First-principles data

| formula | space group | system | method | remark | result | measured |
|---|---|---|---|---|---|---|
| Sn2Fe3Nb2 | R3m | lattice fixed to that of Nb2Ru3Sn2 | mBEEF | - | computed direct gap E_g,dir 0.936 eV | - |
| InAu2Ca | Fm-3m | - | optB88-vdW | doubtful: it includes the strain energy of another functional's geometry | formation energy per atom -0.66 eV/atom | - |
| Al2CuAgO4 | P-6m2 | +1% (0001) biaxial strain | DFT-r2SCAN | - | softest optical mode frequency at q = 0 (negative if unstable) 61.25 1/cm; average lattice thermal conductivity at room temperature 34.95 W/m·K; lattice thermal conductivity κ_⊥ (normal to c) at room temperature 37.66 W/m·K; c-axis phonon thermal conductivity κ_ph at room temperature 29.55 W/m·K; isotropic average of the lattice thermal conductivity tensor at room temperature in the absence of isotopic disorder 35.33 W/m·K | - |
| Hg4CdSeTe4 | R3m | +4.5% (11-20) biaxial strain | DFT-r2SCAN | - | softest optical mode frequency at q = 0 (negative if unstable) 15.65 1/cm | - |
| Na2YInI6 | R3 | - | DFT-PBEsol | - | average electronic part of the relative permittivity 4.578; long-wavelength index of refraction (isotropic average) 2.140 | - |
| InGaGe2O7 | Imma | - | r2SCAN+D3(BJ) | - | hole conductivity effective mass (directional harmonic mean) 1.740 mₑ; highest Γ-point phonon frequency of the simulation cell 894.2 1/cm | - |
| ZnAuPd | I4mm | - | DFT-PBEsol | - | Debye temperature (elastic) 212.6 K | - |
| AlCuIrTi | F-43m | - | BLYP | - | formation energy per atom -0.72 eV/atom | - |
| Nb5Ge | Cmmm | - | TPSS | doubtful: it includes the strain energy of another functional's geometry | formation energy per atom -0.18 eV/atom | - |
| VYS4 | I4_1/amd | - | DFT-PBEsol | - | formation energy per atom -1.25 eV/atom | - |
| Cd3Nb | Pm-3m | - | DFT-PBEsol | - | volume per atom 18.9 Å³ per atom | volume = 18.72 Å³/atom (diffraction) |
| BiInO2 | P6_3/mmc | -3.6% (11-20) biaxial strain | PET-OMat-S (machine-learned potential) | - | softest optical mode frequency at q = 0 (negative if unstable) 14.76 1/cm | - |
| L12 Mn3Ge | Pm-3m | -2.4% uniaxial strain along [001] | DFT (LDA) | - | N(E) within ~0.2 eV of E_F 1.554 states/eV per atom; mean Fermi velocity ⟨v_F⟩ 1.388 10⁵ m/s; near-E_F spin polarization -15.39 %; highest spin moment of any atom 2.203 μ_B | unstrained Mn3Ge (Pm-3m): ordered moment = 0.87 μB (powder, for Mn, saturation magnetisation per Mn) |
| InNaSe2 | P-3m1 | -2% (0001) biaxial strain | DFT-PBEsol | - | volume per atom 23.2 Å³ per atom | unstrained InNaSe2 (R-3m): volume = 23.79 Å³/atom (diffraction) |
| BaSe3 | P-42_1m | lattice fixed to that of BaTe3 | DFT-r2SCAN | - | softest optical mode frequency at q = 0 (negative if unstable) 16.51 1/cm | - |
| CaClI | C2/m | under uniaxial strain of +1.5% in the [001] direction | r2SCAN+D3(BJ) | - | computed direct gap E_g,dir 4.580 eV | - |
| Zr3NiO | Cmcm | +1.5% biaxial strain in the (010) plane | DFT-HSE06 | - | computed E_g 0.00 eV | - |
| Ta2SiGe | P2/m | - | DFT-PBEsol | - | formation energy per atom -0.21 eV/atom | - |
| Sn2ZrSe4Te2 | P3m1 | - | rVV10 | without LO-TO splitting | highest Γ-point phonon frequency 222 1/cm | - |
| Al2In3P2Sb3 | R3m | +3% (0001) biaxial strain | SevenNet-0 (machine-learned potential) | - | softest optical mode frequency at q = 0 (negative if unstable) 28.98 1/cm | - |
| Ga2In2AsP3 | R3m | - | SOGGA | - | volume per atom 23.3 Å³ per atom | - |
| CoNiB2 | Amm2 | at 8 GPa | BEEF-vdW | - | N(E) within ~0.2 eV of E_F 0.510 states/eV per atom; mean Fermi velocity ⟨v_F⟩ 3.317 10⁵ m/s; unscreened plasma energy averaged over polarisation directions 4.845 eV; orientationally averaged ρλ figure of merit 8.132 10⁻¹⁶ Ω m² | - |
| TiRuAl | P-62m | - | MACE-MPA-0 (machine-learned potential) | - | elastic constant C44 53.28 GPa; VRH Poisson's ratio 0.378; longitudinal sound speed in the polycrystalline material 5.474 km s⁻¹; polycrystalline transverse sound velocity 2.421 km s⁻¹; Debye temperature (elastic) 330.2 K | - |
| ZnV2O6 | C2 | - | DFT-PBEsol | doubtful: a label or description may not fit the structure that was computed | unit-cell edge length a 9.893 angstrom; b-axis length 3.606 angstrom; c 6.735 angstrom; mass density 3.654 g/cc; conventional-cell β 95.35 deg | - |